Simulation summary

Q: What does SevenNet-l3i5 (machine-learned potential) give for NbWCN [Pmm2, orthorhombic]?
A: The volume is 11 A^3/atom.

As measured, SnS (Fm-3m) has a volume of 24.39 Å³/atom (diffraction).
Task: estimate the MACE-MPA-0 (machine-learned potential) result for rock-salt SnS [Fm3̄m, cubic].
Answer: volume 25 A^3/atom

Q: What does GGA-PBEsol give for Sr₂ZrRuO₆ [P4/mmm, tetragonal] (remark: not the ground state)?
A: The volume is 13 A^3/atom.

As measured, FeCl2 (R-3m) has a volume of 21.91 Å³/atom (diffraction).
Q: What does r2SCAN+rVV10 give for FeCl₂ [C2/m, monoclinic] (remark: not the ground state)?
A: The volume is 21 A^3/atom.